Computed values

- LiO (P6̄2m, #189): r2SCAN cell volume per atom 8.0 Å³ per atom; vs lab value: LiO (P63/mmc): volume 8.37 Å³/atom (diffraction)
- Ba3Ag2Cd2As4 (P-3m1), on the lattice of Ba3Au2Cd2As4: r2SCAN wavenumber of the lowest-lying optical phonon at the Brillouin zone centre (negative if imaginary) 35.29 cm⁻¹
- SrCuBi (P6̄m2, #187): revTPSS density of states within about 0.2 eV of the Fermi energy 0.297 states/eV per atom, average electron speed at the Fermi level 3.965 10⁵ m/s
- BaZnBO3F (P-6), +3% biaxial strain in the (11-20) plane: r2SCAN static dielectric constant 12.2
- AgGaP2Se2S4 (P1): rVV10 orientationally averaged effective hole mass (harmonic average) 0.750 m0, shear modulus (VRH average) 14.41 GPa, Hill-averaged Young's modulus 37.56 GPa, highest Gamma-point phonon wavenumber of the calculated cell 514.7 cm⁻¹, mixing enthalpy with respect to C2 AgGaP₂S₆ and C2 AgGaP₂Se₆ 1.924 meV per atom, Poisson's ratio (Voigt–Reuss–Hill average) 0.303
- Sr2Ag2PAs (P-6m2): HSE12+SOC calculated band gap 0.77 eV
- Ca₃WO₆ (C2/m, #12): MACE-MPA-0 (machine-learned potential) cell volume per atom 13.6 Å³ per atom; vs lab value: Ca3WO6 (P21/c): volume 12.91 Å³/atom (diffraction)
- Co₂ZnSn (Fm3̄m, #225): PBEsol+DMFT maximum PM-phase persistent d-shell moment 0.276 Bohr magnetons, maximum instantaneous local moment of a d shell 1.350 Bohr magnetons, mass enhancement m*/m 1.640
- CaY₂Pt₂Au (I4mm, #107): r2SCAN density of states within about 0.4 eV of the Fermi energy 0.530 states/eV per atom, highest Gamma-point phonon wavenumber of the calculated cell 207.6 cm⁻¹, mixing enthalpy with respect to P4/mmm CaY₂Au₃ and P4/mmm CaY₂Pt₃ 4.159 meV per atom
- LuRuZn₂ (I4/mmm, #139): r2SCAN ρ_calc 10.55 g/cm³, average nearest-neighbour interatomic distance 2.787 angstrom, lattice parameter a 3.942 angstrom, c-axis length 8.240 angstrom, ⟨d⟩ from the Lu site to its 12 NNs 2.830 angstrom
- CsLiI2 (P4/nmm), -1.5% uniaxial strain along [001]: r2SCAN (remark: without LO-TO splitting) highest phonon wavenumber at q = 0 (without LO–TO splitting) 330 cm⁻¹
- RbLiMgO2 (C2/m): r2SCAN+D3(BJ)-ATM orientationally averaged electronic relative permittivity εr,∞ 2.906, isotropically averaged refractive index n(λ → ∞) 1.705
- La₄CSeS₂ (P2/m, #10): r2SCAN intrinsic resistivity at 300 K 64.3 μΩ·cm
- MoAg2 (R-3m): PBEsol directionally averaged resistivity–mean free path product 6.919 10⁻¹⁶ Ω m², in-plane ρλ product 6.091 10⁻¹⁶ Ω m², c-axis resistivity–mean free path product 9.502 10⁻¹⁶ Ω m², Poisson's ratio (Voigt–Reuss–Hill average) 0.404, polycrystalline longitudinal elastic wave velocity vl 4.448 km/s, shear sound speed (polycrystalline) 1.785 km/s
- RbNaZnS₂ (C2/c, #15): DSH calculated band gap 4.54 eV
- BaSiP2O8 (C2/m), at 6 GPa: r2SCAN+D4 wavenumber of the lowest-lying optical phonon at the Brillouin zone centre (negative if imaginary) 97.04 cm⁻¹, orientationally averaged electronic relative permittivity εr,∞ 2.824, isotropically averaged refractive index n(λ → ∞) 1.680
- ZnCrF6 (R-3), -2.4% uniaxial strain along [0001]: PBEsol+U net spin moment 0.25 μB/atom
- BaPbW2O8 (I-4m2): PBEsol wavenumber of the lowest-lying optical phonon at the Brillouin zone centre (negative if imaginary) 32.02 cm⁻¹, orientationally averaged electronic relative permittivity εr,∞ 3.604, isotropically averaged refractive index n(λ → ∞) 1.898, ne − no 0.164
- 1T-TiS₂ (P3̄m1, #164), +2% strain along [112̄0], no Poisson relaxation: HSE06+D3(BJ) calculated Eg^dir 0.969 eV, E_strained − E_unstrained 3.769 meV per atom, σ_uniaxial (tensile > 0) 3.299 GPa
- RbSrSbCl6 (P312): PBEsol wavenumber of the lowest-lying optical phonon at the Brillouin zone centre (negative if imaginary) 22.08 cm⁻¹, orientationally averaged electronic relative permittivity εr,∞ 2.890, isotropically averaged refractive index n(λ → ∞) 1.700, ne − no -0.106
- La₂InGa₃Al₄ (Amm2, #38): r2SCAN cell volume per atom 21.3 Å³ per atom
- Al₅N₂P₂As (R3m, #160), uniaxial [11̄00] strain of -2%: r2SCAN cell volume per atom 16.4 Å³ per atom
- CsKAuAs (Ama2): PBEsol cell volume per atom 32.4 Å³ per atom
- BaCuSi (P6̄m2, #187): HSE12 calculated band gap 0.00 eV